{"compound": "diamond cubic Si", "space_group": "Fd-3m", "system": "P substituting for Si, 1 in 54", "method": "PBEsol", "a-axis length [angstrom]": 5.425, "doped-site bond distance d_avg, averaged over the 4 nearest neighbours [angstrom]": 2.349, "ΔV_atom/V_atom [%]": -0.490}
{"compound": "monoclinic In7N2P5", "space_group": "Cm, no. 8", "method": "PBE", "a-axis length [angstrom]": 13.30, "b [angstrom]": 4.034, "c-axis lattice parameter [angstrom]": 12.01, "conventional-cell β [°]": 95.00}
{"compound": "tetragonal Tl2AlInSe4", "space_group": "I-42m, no. 121", "method": "r2SCAN", "a-axis length [angstrom]": 8.173, "c-axis lattice parameter [angstrom]": 6.657, "ρ [g/cm^3]": 6.471, "average distance from each atom to its closest neighbor [angstrom]": 2.673, "smallest interatomic separation [angstrom]": 2.423}
{"compound": "zinc-blende BN", "observed": "a = 3.616 Å (zincblende, X-ray powder diffraction), density 3.45 g/cm³ (zincblende, experimental, not X-ray)", "method": "PBEsol", "a-axis length [angstrom]": 3.608, "ρ [g/cm^3]": 3.510, "average distance from each atom to its closest neighbor [angstrom]": 1.562, "smallest interatomic separation [angstrom]": 1.562}
{"compound": "tetragonal TiMoAl6", "space_group": "P4/mmm, no. 123", "system": "under -1.2% of biaxial strain in the (001) plane", "method": "PBEsol", "a-axis length [angstrom]": 3.745, "c-axis lattice parameter [angstrom]": 8.459}
{"compound": "AlSb", "space_group": "F-43m", "observed": "a = 6.136 Å (zincblende, 298 K)", "method": "PBE", "a-axis length [angstrom]": 6.222}
{"compound": "SrTiGeO5", "space_group": "P21/c", "observed": "a = 6.785 Å (298 K, powder X-ray diffraction, on the paper's own axes)", "method": "PBEsol", "a-axis length [angstrom]": 6.789, "b [angstrom]": 9.048, "c-axis lattice parameter [angstrom]": 7.223, "conventional-cell β [°]": 113.6}
{"compound": "orthorhombic HfSi2", "space_group": "Fddd, no. 70", "system": "vanadium dopant on a hafnium site, 1 in 12", "method": "PBE", "a-axis length [angstrom]": 5.023, "b [angstrom]": 8.573, "c-axis lattice parameter [angstrom]": 8.870, "doped-site bond distance d_avg, averaged over the 14 nearest neighbours [angstrom]": 2.902, "ΔV_atom/V_atom [%]": -1.702}
{"compound": "D03 Mg3La", "system": "neodymium dopant on a lanthanum site, 1 in 8", "method": "PBEsol", "a-axis length [angstrom]": 7.420, "doped-site bond distance d_avg, averaged over the 8 nearest neighbours [angstrom]": 3.185, "ΔV_atom/V_atom [%]": -0.280}
{"compound": "rhombohedral KRb3Se2Br6Cl6", "space_group": "R3m, no. 160", "system": "antimony dopant on a selenium site (site 2 of 2), 1 in 4", "method": "PBE+D3(BJ)", "a-axis length [angstrom]": 7.324, "c-axis lattice parameter [angstrom]": 35.47, "doped-site bond distance d_avg, averaged over the 6 nearest neighbours [angstrom]": 2.605, "ΔV_atom/V_atom [%]": 1.254}
{"compound": "trigonal Zn2SSe", "space_group": "P3m1, no. 156", "method": "PBEsol", "a-axis length [angstrom]": 3.885, "c-axis lattice parameter [angstrom]": 25.46}
{"compound": "orthorhombic PtSi", "system": "aluminum dopant on a silicon site, 12.5% Al", "method": "r2SCAN", "a-axis length [angstrom]": 5.595, "b [angstrom]": 3.609, "c-axis lattice parameter [angstrom]": 5.989, "doped-site bond distance d_avg, averaged over the 8 nearest neighbours [angstrom]": 2.640, "ΔV_atom/V_atom [%]": 0.117}
{"compound": "rhombohedral GaAlO3", "space_group": "R3, no. 146", "system": "nitrogen dopant on an oxygen site (site 2 of 2), 1 in 24", "method": "PBEsol", "a-axis length [angstrom]": 4.926, "c-axis lattice parameter [angstrom]": 13.81, "doped-site bond distance d_avg, averaged over the 4 nearest neighbours [angstrom]": 2.007, "ΔV_atom/V_atom [%]": 0.449}
{"compound": "K5Ba2Sb3", "system": "slab model of the (100) surface, about 9 Å thick (on the ordered crystal's own axes)", "method": "PBEsol", "a-axis length [angstrom]": 5.808, "b [angstrom]": 25.43, "average distance from each atom to its closest neighbor [angstrom]": 3.489, "thickness d from the bottommost to the topmost atom [angstrom]": 6.445}
{"compound": "orthorhombic LaSO", "space_group": "Cmce, no. 64", "system": "nitrogen dopant on a sulfur site, 8.33% N", "method": "PBEsol", "a-axis length [angstrom]": 13.16, "b [angstrom]": 5.835, "c-axis lattice parameter [angstrom]": 5.830, "average distance from the dopant atom to the nearest neighboring atom [angstrom]": 1.682, "ΔV_atom/V_atom [%]": -1.308}
{"compound": "Y2Sc2InN5", "space_group": "C2/m", "method": "PBEsol", "a-axis length [angstrom]": 10.99, "b [angstrom]": 3.320, "c-axis lattice parameter [angstrom]": 8.056}
{"compound": "monoclinic SnGe4STe4", "space_group": "Cm, no. 8", "method": "rVV10", "a-axis length [angstrom]": 7.359, "b [angstrom]": 4.248, "c-axis lattice parameter [angstrom]": 18.57}
{"compound": "orthorhombic ZnBi", "space_group": "Pbca, no. 61", "method": "PBE", "a-axis length [angstrom]": 6.507, "b [angstrom]": 8.089, "c-axis lattice parameter [angstrom]": 8.457, "ρ [g/cm^3]": 8.187, "average distance from each atom to its closest neighbor [angstrom]": 2.741, "smallest interatomic separation [angstrom]": 2.701}
{"compound": "rhombohedral MoSeTe", "space_group": "R3m, no. 160", "method": "PBE+D3(BJ)", "a-axis length [angstrom]": 3.388, "c-axis lattice parameter [angstrom]": 19.59, "ρ [g/cm^3]": 7.739, "average distance from each atom to its closest neighbor [angstrom]": 2.593, "average spacing between neighboring layers [angstrom]": 6.530}
{"compound": "Pd2In3", "space_group": "P-3m1", "system": "Zn substituting for In (11-fold site), 1 in 18", "method": "PBE", "a-axis length [angstrom]": 4.595, "c-axis lattice parameter [angstrom]": 5.599, "doped-site bond distance d_avg, averaged over the 11 nearest neighbours [angstrom]": 2.992, "ΔV_atom/V_atom [%]": -1.031}
{"compound": "rock-salt ScN", "space_group": "Fm-3m, no. 225", "system": "tantalum dopant on a scandium site, 1 in 16", "method": "PBE", "a-axis length [angstrom]": 4.496, "doped-site bond distance d_avg, averaged over the 6 nearest neighbours [angstrom]": 2.167, "ΔV_atom/V_atom [%]": -0.984}
{"compound": "cubic SrPtSi", "space_group": "P213, no. 198", "system": "calcium dopant on a strontium site, 25% Ca", "method": "PBE", "a-axis length [angstrom]": 6.518, "doped-site bond distance d_avg, averaged over the 20 nearest neighbours [angstrom]": 3.646, "ΔV_atom/V_atom [%]": -1.749}
{"compound": "monoclinic GeSi2N4", "space_group": "Pm, no. 6", "system": "indium dopant on a silicon site (site 3 of 4), 1 in 8", "method": "PBE", "a-axis length [angstrom]": 7.951, "b [angstrom]": 3.036, "c-axis lattice parameter [angstrom]": 7.975, "doped-site bond distance d_avg, averaged over the 4 nearest neighbours [angstrom]": 2.041, "ΔV_atom/V_atom [%]": 5.053}
{"compound": "rock-salt NaF", "system": "lead dopant on a sodium site, 1 in 16", "method": "PBEsol", "a-axis length [angstrom]": 4.730, "doped-site bond distance d_avg, averaged over the 6 nearest neighbours [angstrom]": 2.530, "ΔV_atom/V_atom [%]": 6.784}